Simulation summary

* tetragonal K1 Mg1 Sb1 (space group P4/nmm), (001) plane strained biaxially by -2%: DFT (LDA) (remark: doubtful) lowest optical phonon at the zone centre (negative if imaginary) 77.29 cm⁻¹
* orthorhombic Ag1 O4 Pt2 Sc1 (space group Immm): MACE-MPA-0 (machine-learned potential) (remark: doubtful: it relaxed to a cell whose proportions differ from the given one's by over 8%) lowest optical phonon at the zone centre (negative if imaginary) -117.3 cm⁻¹
* rhombohedral Al1 Co7 Mo3 Nb2 (space group R3m): SevenNet-l3i5 (machine-learned potential) lowest optical phonon at the zone centre (negative if imaginary) 81.53 cm⁻¹
* tetragonal Gd1 Na1 O2 (space group I41/amd), (001) plane strained biaxially by +1%: PET-OMat-S (machine-learned potential) lowest optical phonon at the zone centre (negative if imaginary) 87.73 cm⁻¹
* Ni1 O2, 2D sheet, biaxial strain ε∥ = +3%: SCAN lowest optical phonon at the zone centre (negative if imaginary) 522.0 cm⁻¹
* Mg3Al2O6 (space group R3m): DFT-PBEsol lowest optical phonon at the zone centre (negative if imaginary) 81.99 cm⁻¹
* monoclinic Lu1 O3 Sc1 (space group C2/m): MACE-MPA-0 (machine-learned potential) lowest optical phonon at the zone centre (negative if imaginary) 62.60 cm⁻¹
* tetragonal Co2 Fe2 Pd3 (space group I4mm): EAM (force field) lowest optical phonon at the zone centre (negative if imaginary) 78.45 cm⁻¹
* tetragonal Ag1 B2 Co1 Tb1 (space group I-4m2): PET-OMat-S (machine-learned potential) lowest optical phonon at the zone centre (negative if imaginary) 110.2 cm⁻¹
* Heusler LuCu2In, pressure: 15 GPa: DFT-r2SCAN lowest optical phonon at the zone centre (negative if imaginary) 153.5 cm⁻¹
* calcite-type InBO3 (space group R-3c), -0.5% biaxial strain in the (0001) plane: DFT-PBEsol lowest optical phonon at the zone centre (negative if imaginary) 147.1 cm⁻¹, mean electronic relative permittivity 3.677, long-wavelength refractive index (mean over directions) 1.917, birefringence (extraordinary less ordinary index) -0.127; vs measured: unstrained InBO3 (R-3c): refractive index 1.8733 (at 643.8 nm, in the basal plane, minimum-deviation prism)
* Mg3Hg2ZnS6 (space group P3m1): PET-OMAD-S (machine-learned potential) lowest optical phonon at the zone centre (negative if imaginary) 18.91 cm⁻¹
* Al2AsSb (space group P-4m2): WC lowest optical phonon at the zone centre (negative if imaginary) 73.54 cm⁻¹
* spinel Ni3O4, (001) plane strained biaxially by +3%: PET-OMat-S (machine-learned potential) lowest optical phonon at the zone centre (negative if imaginary) 73.53 cm⁻¹
* rock-salt LaP (space group Fm-3m), +2.4% equibiaxial strain in (001), other strain components zero: DFT-PBEsol lowest optical phonon at the zone centre (negative if imaginary) 132.6 cm⁻¹
* hexagonal C2 Hf1 Si1 (space group P63mc), (0001) plane strained biaxially by +1%: DFT-PBE lowest optical phonon at the zone centre (negative if imaginary) 30.59 cm⁻¹